Sb₂Se₂Te (R3m, rhombohedral) (under uniaxial strain of +1.2% in the [11̄00] direction) was studied in r²SCAN+D3(BJ), where its E_strain equals 0.843 meV per atom and its uniaxial stress σ (positive in tension) equals 0.787 GPa.
Within MACE-MPA-0+D3(BJ) (machine-learned potential), I2Br (C2) is found to have a minimum optical phonon frequency ω_min at the Γ point (imaginary modes negative) of 21.19 1/cm.
Ru₂AgCu₃ (Amm2, orthorhombic) was studied in PET-OMat-S (machine-learned potential), where its formation energy per atom equals 0.44 eV/atom.
Within BLYP, cinnabar-type cadmium telluride is found to have a minimum optical phonon frequency ω_min at the Γ point (imaginary modes negative) of 19.76 1/cm.
RbCrF₆ (R3̄, rhombohedral) was studied in HSE03 (remark: doubtful), where its minimum optical phonon frequency ω_min at the Γ point (imaginary modes negative) equals -169.0 1/cm.
Within r²SCAN+SOC, MgZr₃N (Pm3̄m, cubic) is found to have a volume per atom of 18.4 A^3/atom.
InGa₃PSb₃ (P3m1, trigonal) (under uniaxial strain of -2% in the [11̄00] direction) was studied in PBEsol+D3(BJ), where its DOS within ~0.2 eV of E_F equals 0.083 states/eV per atom.
Experiment gives SnS (Pnma) a smallest direct gap of 1.3 eV (orthorhombic, approximate). Within v2-sregTM, α-tin monosulfide (Pnma, orthorhombic) (remark: doubtful: the result may owe much to the strain of another method's geometry) is found to have a theoretical minimum direct energy gap of 1.293 eV.
Mn₃Fe (Pm3̄m, cubic) was studied in PET-OMAD-S (machine-learned potential), where its longitudinal acoustic velocity (polycrystalline average) equals 7.049 km s⁻¹, its v_t (polycrystal) equals 3.723 km s⁻¹ and its Debye characteristic temperature from elastic data equals 571.0 K.
Within r2SCAN, InGa₂P₃ (Cmc2₁, orthorhombic) (biaxial ε_∥ = -2.4%, (100) plane) is found to have a theoretical E_gap of 1.34 eV.
Within PET-OMat-S (machine-learned potential), Ta₄GaGeC₂ (P6̄m2, hexagonal) is found to have a formation energy per atom of -0.54 eV/atom.
Ta₇Pt (I4/mmm, tetragonal) (under uniaxial strain of -1.5% in the [100] direction) was studied in PBEsol (remark: without LO-TO splitting), where its highest Γ-point phonon frequency equals 193 1/cm.
Co₂PdSn₄ (R3̄m, rhombohedral) was studied in r2SCAN, where its ρ_calc equals 8.825 g cm⁻³, its ⟨d_NN⟩ equals 2.605 Å, its unit cell dimension a equals 4.081 Å, its c lattice constant equals 27.36 Å and its Pd-site bond length averaged over the 8 nearest neighbours equals 2.742 Å.
Within PBEsol, Hf₄PtCu (P4/mmm, tetragonal) is found to have a product of resistivity and electron mean free path in the ab plane of 13.64 10⁻¹⁶ Ω m², a bulk resistivity × MFP, c direction of 34.31 10⁻¹⁶ Ω m², an isotropic Poisson ratio (VRH) of 0.324, a longitudinal acoustic velocity (polycrystalline average) of 3.922 km s⁻¹, a v_t (polycrystal) of 2.002 km s⁻¹ and a Debye characteristic temperature from elastic data of 252.4 K.
K2ThIBr5 (Cm) was studied in PET-OMat-S+D3(BJ) (machine-learned potential), where its volume per atom equals 40.9 A^3/atom.
Cs2CaCl2I2 (I4/mmm) was studied in LDA, where its electron band mass equals 0.32 m_e.
Si3C2 (Cm) (+1.6% biaxial strain in the (001) plane, other dimensions held) was studied in r2SCAN, where its ⟨d_NN⟩ equals 1.872 Å, its distance from silicon to the closest atom in its first coordination shell equals 1.851 Å and its distance from silicon to the furthest atom in its first coordination sphere equals 2.367 Å.
Within r2SCAN, Cu₂SnGeO₆ (Pmm2, orthorhombic) (remark: not the ground state; doubtful: it includes the strain energy of another functional's geometry) is found to have a formation energy per atom of -1.23 eV/atom.
Within HSE06, Rb₄Br₃I (Cmmm, orthorhombic) is found to have a volume per atom of 44.7 A^3/atom.
Mg₂AlSn (I4/mmm, tetragonal) was studied in WC, where its DOS within ~0.2 eV of E_F equals 0.395 states/eV per atom and its average v_F equals 12.23 10⁵ m/s.
Within r2SCAN, Sc₂ZnIn (Fm3̄m, cubic) (remark: without LO-TO splitting) is found to have a highest Γ-point phonon frequency of 215 1/cm.
LiCaZn₄Ga₂Al₂ (C222, orthorhombic) was studied in HSE06 (remark: doubtful: the cell and its end members may not have kept one structure), where its E_mix (ref. CaZn₂GaAl and LiZn₂GaAl, both I4̄m2) equals 6.768 meV per atom.
CrRh₂ (Cmcm, orthorhombic) was studied in SevenNet-0 (machine-learned potential) (remark: doubtful: it relaxed to a cell whose proportions differ from the given one's by over 8%), where its volume per atom equals 13.4 A^3/atom.
Experiment gives unstrained Fe3Ge (Pm-3m) an ordered moment of 2.2 μB (for Fe, magnetization and Mossbauer spectroscopy). Within PBEsol, Fe3Ge (Fm-3m) (-1.2% uniaxial strain along [111]) is found to have a DOS within ~0.2 eV of E_F of 0.762 states/eV per atom, an average v_F of 2.659 10⁵ m/s, a spin polarisation in the vicinity of the Fermi level of -17.64 %, a maximum spin magnetic moment on a single atom of 2.554 μB, an E_strain of 1.888 meV per atom and a uniaxial stress σ (positive in tension) of -4.663 GPa.